Computed values

compound & symmetry & case & method & result & experimental value \\
\hline
NaMo2O4 & C2/m & - & r2SCAN+rVV10 & shear modulus G 70 GPa; Young's modulus (Y) 176 GPa & - \\
Cs$_2$AgAsCl$_6$ & No. 38 & - & r2SCAN+rVV10 & E$_{form}$ -1.46 eV/atom & - \\
RbPtBi & No. 198 & - & r2SCAN & E$_{form}$ -0.38 eV/atom & - \\
CaAuP & No. 194 & - & PBE & net magnetization 0.00 μ_B/atom & - \\
Zn$_2$CoO$_3$ & No. 36 & - & r2SCAN & E$_{form}$ -1.44 eV/atom & - \\
Heusler Ni$_2$MnGe & No. 225 & - & r2SCAN & maximum local magnetic moment 3.68 μB; spontaneous magnetization 1.06 T; absolute spin polarisation at the Fermi level 21 %; energy advantage of parallel spin alignment over the best alternative arrangement 82 meV per magnetic atom & - \\
SrNdFeO4 & I4mm & - & r2SCAN+U & density 6.28 g/cm3; energy relative to competing phases 4 meV/atom & - \\
Tc$_2$AlSi & No. 225 & - & r2SCAN & volume 13.2 Å3/atom & - \\
Na$_3$CuGe$_4$ & No. 59 & - & PBE & volume 23.9 Å3/atom & - \\
Ge5As2Te & C2/m & - & r2SCAN+rVV10 & volume 25.2 Å3/atom & - \\
Ta$_4$ReSb$_4$ & No. 87 & - & r2SCAN & density 11.95 g/cm3; energy relative to competing phases 136 meV/atom; cohesive energy 5.63 eV/atom; DOS at the Fermi level 0.66 per eV per atom & - \\
K3As7 & R3 & - & HSE06 under pressure (with r2SCAN's cells and pressures) & dE_g/d(ln V) (HSE06) 0.31 eV; HSE06 minimum direct gap deformation potential dE_g^dir/d ln V 0.20 eV & - \\
Mn$_2$O$_2$(SeO$_3$) & No. 11 & - & r2SCAN+U+rVV10 & maximum local magnetic moment 3.27 μB; spontaneous magnetization 0.00 T; energy advantage of parallel spin alignment over the best alternative arrangement -55 meV per magnetic atom & - \\
Cs$_2$GeN$_2$ & No. 12 & NSP calculation & r2SCAN+rVV10 & density 5.20 g/cm3; cohesive energy 3.26 eV/atom & - \\
Ba$_3$CuBeO$_5$ & No. 11 & - & the learned potential PET-MAD, at its own relaxed structure and not DFT's & equilibrium volume predicted by a machine-learned interatomic potential 17.80 Å3/atom; MLIP formation energy (MLIP-relaxed structures) -2.422 eV/atom; ML-potential decomposition energy (negative if stable, all structures relaxed with the same potential) 70 meV/atom & - \\
CsC6(N3) & Cmcm & - & r2SCAN+rVV10 & volume 14.3 Å3/atom & - \\
CrSeI & No. 109 & - & PBE & density 5.32 g/cm3; energy relative to competing phases 43 meV/atom; cohesive energy 3.13 eV/atom & - \\
plumbous oxide & No. 63 & - & r2SCAN & volume 24.8 Å3/atom & PbO (P4/nmm): volume 19.64 Å³/atom (2 K, diffraction) \\
Co$_3$Ni$_7$Si$_2$ & No. 164 & - & r2SCAN & net magnetization 0.00 μ_B/atom & - \\
Ba$_2$Sr$_2$Bi$_2$O$_9$ & No. 164 & - & r2SCANh & net magnetization 0.00 μ_B/atom & - \\
iron(III) oxyfluoride & No. 31 & - & r2SCAN+rVV10 & calculated band-gap energy 1.82 eV & - \\
Ni3Si & P63/mmc & - & r2SCAN & E$_{form}$ -0.41 eV/atom & Ni3Si (Pm-3m): formation enthalpy -149 kJ/mol (298 K) \\
Cu$_3$Fe$_4$ThO$_{12}$ & No. 204 & - & r2SCAN & maximum local magnetic moment 3.55 μB; spontaneous magnetization 0.87 T; absolute spin polarisation at the Fermi level 85 %; energy advantage of parallel spin alignment over the best alternative arrangement 18 meV per magnetic atom & - \\
ZrOsIr$_4$ & No. 123 & - & r2SCAN & volume 15.0 Å3/atom & - \\